Calculated properties

| Crystal | Symmetry | Theory | Result | measured |
|---|---|---|---|---|
| HgPdO2 | C2/m | HSE06 | calculated band gap 1.89 eV | - |
| AsKZn | I41md | r2SCAN+rVV10 | average volume per atom 24.4 Å^3/atom | AsKZn (P63/mmc): volume = 26.43 Å³/atom (diffraction) |
| Ce3Cl2Si | Immm | r2SCAN | average volume per atom 25.8 Å^3/atom | - |
| Bi2MoO6 | Fmm2 | r2SCAN | heat of formation -1.73 eV atom⁻¹ | - |
| AuBr7Te | P-1 | r2SCAN+rVV10 | heat of formation -0.28 eV atom⁻¹ | - |
| sodium perchlorate | P-43m | PBE0 | heat of formation -0.50 eV atom⁻¹ | NaClO4 (Cmcm): formation enthalpy = -383.3 kJ/mol (298 K) |
| RbZr2N3 | I4/mmm | r2SCAN | calculated density 5.34 g/cm3; energy relative to competing phases -72 meV/atom | - |
| Li2SrGe2 | I4/mmm | r2SCAN | average volume per atom 21.9 Å^3/atom | - |